At the HSE12s level, tetragonal Zr₂N (space group I4₁/amd, no. 141) shows a volume per atom of 16.2 Å³/atom.
At the PET-OMat-S (machine-learned potential) level, Ta2Mn (space group I4/mmm) shows a ΔEf of -0.18 eV atom⁻¹.
At the DFT-PBEsol level, tetragonal AuGaS₂ (space group I4̄2d, no. 122) shows a min. optical phonon freq. at Γ (imag. as negative) of -29.06 cm^-1.
According to DFT (LDA), InSe (space group C2/m) has a theoretical band gap of 1.00 eV. As measured, InSe (phase not stated) has a band gap of 1.3 eV (298 K, direct, bulk).
At the r2SCAN+rVV10 level, rhombohedral Ir₂NiAu₂ (space group R3̄m, no. 166) shows a net magnetization of 0.15 μB per atom.
At the DFT-HSE06 level, B1 zinc monoxide (+0.5% uniaxial strain parallel to [001]) shows a volume per atom of 9.8 Å³/atom. In the lab, unstrained ZnO (P63mc) shows a volume of 11.90 Å³/atom (298 K, diffraction).
At the DFT-PBEsol level, orthorhombic Y₂Ru₂Zn (space group Immm, no. 71) (shear strain of +3.6% between the [010] and [100] directions) shows an average DOS within approximately ±0.2 eV of the Fermi level of 0.844 states/eV per atom, an energy difference ΔE with respect to the unstrained lattice of 3.483 meV/atom and a τ_shear of 1.645 GPa.
At the DFT-PBEsol level, tetragonal Zn₄SSe₃ (space group P4̄m2, no. 115) shows a volume per atom of 21.6 Å³/atom.
At the PET-OMAD-S (machine-learned potential) level, tetragonal CaIrSn (space group P4/nmm, no. 129) (at p = 6 GPa) shows a min. optical phonon freq. at Γ (imag. as negative) of 89.08 cm^-1.
At the r2SCAN+D3(BJ)-ATM level, triclinic BaCu₂TiTe₃Se (space group P1, no. 1) (remark: doubtful) shows a mean electronic dielectric constant ε∞ of 9.507 and an isotropically averaged refractive index n(λ → ∞) of 3.083.
At the r2SCAN+D3(BJ) level, C2H3HgClN (space group P21/m) shows a ΔEf of 0.01 eV atom⁻¹.
At the PET-MAD-S 1.6+D3(BJ) (machine-learned potential) level, ScIn2Ga2N5 (space group Imm2) (remark: without LO-TO splitting) shows an ω_max(Γ) of 685 cm^-1.
According to DFT-r2SCAN, tetragonal Ga₂CS (space group P4̄m2, no. 115) has a min. optical phonon freq. at Γ (imag. as negative) of 154.2 cm^-1, an isotropic average of the lattice thermal conductivity tensor at 300 K of 46.33 W/mK, a κph(300 K) perpendicular to the c axis of 52.80 W/mK, a phonon thermal conductivity along the c-axis at 300 K of 33.38 W/mK and an average lattice thermal conductivity of the isotopically pure crystal at 300 K of 48.73 W/mK.
According to HISS, AlB5P5As (space group Pm) (-1% uniaxial strain along [010]) (remark: doubtful) has a theoretical lowest direct bandgap of 0.714 eV.
At the DFT-HSE06 level, CaScTaAu2 (space group I-4m2) (on the lattice of CaScTaIr2) shows a theoretical band gap of 0.00 eV.
According to DFT-r2SCAN, tetragonal CoPt (space group P4/nmm, no. 129) (cell parameters taken from RuPt) has a theoretical band gap of 0.00 eV. In experiments on unstrained CoPt (phase not stated), the band gap is 0 eV (metallic, no gap).
According to DFT-PBEsol, cubic MgY₂Ag (space group Fm3̄m, no. 225) has a resistivity ρ at 300 K of 53.2 micro-ohm cm.
According to DFT-HSE06, tetragonal MgHg₄Se₄Te (space group I4̄m2, no. 119) (+2.4% isotropic strain within the (001) plane) has a theoretical band gap of 0.29 eV.
According to DFT-PBEsol, monoclinic MgCdZn₂TeS₃ (space group Cm, no. 8) has a directional harmonic mean hole mass ⟨1/mh*⟩⁻¹ of 0.296 m_e, a modulus of rigidity (Hill average) of 21.80 GPa, a modulus of elasticity (Hill average) of 58.27 GPa, a maximum zone-centre vibrational frequency of the computational cell of 315.0 cm^-1, an excess enthalpy over a mechanical mixture of Cm MgCdZn₂S₄ and Cm MgCdZn₂Te₄ of 32.44 meV/atom and a Poisson's ratio (Voigt–Reuss–Hill average) of 0.336.
According to PBEsol+D3, trigonal Hg₂Be₄S₃Se₃ (space group P3m1, no. 156) has an electron effective mass m* of 0.19 m_e.
According to DFT-r2SCAN, orthorhombic Rb₂K₃AgO₂Te (space group Pmm2, no. 25) ((100) plane strained biaxially by +3%, remaining dimensions unchanged) has a static relative permittivity of 8.2.
According to MACE-MPA-0 (machine-learned potential), monoclinic InAl₃Sb₂As₂ (space group Cm, no. 8) has a min. optical phonon freq. at Γ (imag. as negative) of 45.89 cm^-1.
According to DFT-HSE06, B5N2SbPAs (space group Cm) has a volume per atom of 10.4 Å³/atom.
At the DFT-r2SCAN level, TaTiCN (space group Pmn21) shows a volume per atom of 10.4 Å³/atom.
According to HISS, tetragonal Au₂In₃Sn (space group P4̄m2, no. 115) has a theoretical band gap of 0.00 eV.
At the DFT-r2SCAN level, tetragonal Ag₂CaSnSe₄ (space group I4̄2m, no. 121) shows a min. optical phonon freq. at Γ (imag. as negative) of 24.24 cm^-1.
According to PET-OMAD-S+D3(BJ) (machine-learned potential), rhombohedral indium gallium zinc oxide (space group R3m, no. 160) (+1% uniaxial strain parallel to [0001]) has a volume per atom of 11.6 Å³/atom.
According to SevenNet-l3i5 (machine-learned potential), tetragonal Li₂MnSnSe₄ (space group I4̄, no. 82) (-1.5% isotropic strain within the (001) plane) has a maximum zone-centre vibrational frequency of the computational cell of 321.7 cm^-1, an energy difference ΔE with respect to the unstrained lattice of 1.191 meV/atom and an average of the two in-plane principal stresses (tension taken as positive) of -0.490 GPa.
According to DFT-HSE06, orthorhombic MgScPt (space group Cmcm, no. 63) (-3% isotropic strain within the (001) plane) has a volume per atom of 18.1 Å³/atom.
According to DD-r2SCANH, Nb2W2O11 (space group R-3m) has a theoretical band gap of 4.65 eV.
At the r2SCAN+D3(BJ) level, monoclinic TeSbI (space group P2₁/m, no. 11) shows a theoretical band gap of 1.15 eV. When TeSbI (phase not stated) is measured, the optical gap is 1.25 eV (along c, E parallel to c).
At the DFT-r2SCAN level, tetragonal Hg₄SSeTe₂ (space group I4̄2m, no. 121) (-1.2% uniaxial strain parallel to [110]) shows a volume per atom of 31.4 Å³/atom.